Simulation summary

crystal & symmetry & system & experiment & functional & remark & result \\
\hline
rhombohedral Sr$_{2}$Hf$_{7}$O$_{16}$ & R$\bar{3}$ & -2.25% biaxial strain parallel to (0001) & - & GGA-PBE & - & calculated E$_{g}$ (direct) 4.559 eV \\
monoclinic HfGeSiN$_{4}$ & Cm & - & - & PBE0@PBE & - & calculated energy band gap 2.26 eV \\
rutile TiO$_{2}$ & P4$_{2}$/mnm & under 5 GPa & TiO2 (P42/mnm) at ambient pressure: volume = 10.41 Å³/atom (diffraction) & PET-OMat-S (machine-learned potential) & - & average volume per atom 10.5 Å³ per atom \\
CuGe2Zn3O6 & P4mm & at 6 GPa & - & LDA & doubtful & near-Fermi-level density of states (DOS, window half-width ≈ 0.4 eV) 0.159 states/eV per atom \\
tetragonal B$_{3}$Al$_{2}$Sb$_{5}$ & I$\bar{4}$m2 & -0.5% biaxial strain parallel to (001) & - & GGA-PBE & - & ε$_{zz}$ (z normal to the (001) plane) 0.344 % \\
orthorhombic AlB$_{5}$Sb$_{6}$ & Amm2 & - & - & r2SCAN+D3(BJ) & doubtful: it includes the strain energy of another functional's geometry & formation energy 0.85 eV/atom \\
orthorhombic ordered In$_{0.75}$Al$_{0.25}$N & Cmmm & - & - & PET-MAD-S 1.6 (machine-learned potential) & - & average volume per atom 11.5 Å³ per atom \\
Ruddlesden-Popper Sr$_{2}$SnO$_{4}$ & I4/mmm & -0.8% biaxial strain parallel to (110) & - & GGA-PBEsol & - & m$_{e}$* 0.35 m_0 \\
tetragonal ordered Ga$_{0.5}$Al$_{0.5}$P & P$\bar{4}$m2 & - & - & MACE-MPA-0 (machine-learned potential) & - & average volume per atom 20.8 Å³ per atom \\
Ge$_{2}$WCrTe$_{6}$ & - & 2D sheet & - & PW91 & - & near-Fermi-level density of states (DOS, window half-width ≈ 0.2 eV) 0.765 states/eV per atom; spin polarization near the Fermi level -4.41 %; maximum site-projected spin moment 2.908 μ_B \\
WMo$_{2}$S$_{6}$ & - & 2D sheet, biaxially strained in plane by +2.4% & - & GFN1-xTB (tight binding) & - & m$_{e}$* 0.46 m_0 \\
InGaAlP3 & Imm2 & +2% biaxial strain in the (001) plane & - & PBE0@PBE & - & calculated E$_{g}$ (direct) 2.598 eV \\
Hg4SSeTe2 & P3m1 & +2.4% [0001] uniaxial strain, lateral dimensions fixed & - & GGA-PBE & - & E(ε) − E(0) 3.847 meV/atom; applied uniaxial stress (σ > 0 for tension) 1.548 GPa \\
diamond-cubic Ge & - & - & volume = 22.64 Å³/atom (298 K, diffraction) & GGA-PBEsol & - & average volume per atom 22.8 Å³ per atom \\
ordered WSe$_{1.5}$S$_{0.5}$ & - & 2D sheet, biaxially strained in plane by +0.5% & - & r2SCAN+rVV10 & - & orientationally averaged effective hole mass (harmonic average) 0.424 m_0; E(ε) − E(0) 0.752 meV/atom; avg. in-plane σ$_{2D}$ (tension > 0) 0.820 N/m \\
monoclinic RuCo$_{4}$Cu & C2/m & ε = +2.4% along [100], all other strain components zero & - & GGA-PBE & - & mean nearest-neighbor separation 2.503 Å; minimum first-shell distance around Ru 2.552 Å; distance from Ru to its farthest first-shell neighbor 2.591 Å \\
B1 PbSe & - & - & band gap = 0.27 eV (powder, diffuse reflectance) & LDA (VWN) & - & calculated energy band gap 0.33 eV \\
cubic ordered Si$_{0.625}$Ge$_{0.375}$ & P$\bar{4}$3m & - & - & GGA-PBEsol & - & average volume per atom 20.9 Å³ per atom \\
BaSrHfSnO6 & P4/nmm & - & - & GGA-PBEsol & doubtful & orientationally averaged effective hole mass (harmonic average) 1.239 m_0 \\
Ca3H2I4 & I4/mmm & at 6 GPa & - & PBE0@PBE & - & calculated E$_{g}$ (direct) 4.131 eV \\
orthorhombic ScInGaN$_{3}$ & Imm2 & -2.4% biaxial strain parallel to (001) & - & optB88-vdW & - & average volume per atom 14.0 Å³ per atom \\
WTeO6 & P4/mmm & at 3 GPa & - & GGA-PBEsol & - & unit-cell edge length a 3.781 Å; lattice parameter c 7.547 Å; mass density 6.271 g/cm3; mean nearest-neighbor separation 1.888 Å; mean distance d$_{avg}$ of the 6 nearest atoms from the Te site 1.890 Å \\
HfZrGeSiO8 & I-4 & - & - & r²SCAN & - & calculated energy band gap 4.95 eV \\
rock-salt ScS & - & - & volume = 17.23 Å³/atom (diffraction) & r²SCAN & - & average volume per atom 17.7 Å³ per atom \\
cubic AuO$_{2}$ & Fd$\bar{3}$m & - & - & SevenNet-0 (machine-learned potential) & doubtful: it includes the strain energy of another functional's geometry & ΔE relative to Cmcm 34.78 meV/atom \\
orthorhombic Hf$_{3}$SiO$_{8}$ & Immm & - & - & r²SCAN & doubtful & unit-cell edge length a 6.175 Å; length of lattice vector b 6.563 Å; lattice parameter c 6.627 Å; mean distance d$_{avg}$ of the 6 nearest atoms from the Hf site 2.070 Å \\
monoclinic GeSb$_{2}$S$_{2}$Te$_{2}$ & Cm & under 1.5 GPa & - & r²SCAN & - & distance from S to its farthest first-shell neighbor 3.069 Å; relative volume change -6.615 % \\
cubic CrNbN$_{2}$ & Fd$\bar{3}$m & - & - & GGA-PBEsol & - & average volume per atom 9.5 Å³ per atom \\
FeAs2 & Pnnm & - & volume = 15.19 Å³/atom (diffraction) & GGA-PBE & - & average volume per atom 15.5 Å³ per atom \\
ferrite (Fe) & - & - & saturation moment per atom = 2.22 μB (magnetization) & GGA-PBE & - & net magnetization 2.20 Bohr magnetons per atom \\
GeSb$_{2}$Te$_{4}$ & - & 2D sheet & - & LDA & doubtful & ionization potential (IP) 5.35 eV \\
orthorhombic perovskite BaTiO$_{3}$ & - & +1.5% [010] uniaxial strain & - & PET-OMat-S (machine-learned potential) & - & lowest zone-center optical phonon frequency (negative if imaginary) 132.9 cm⁻¹ \\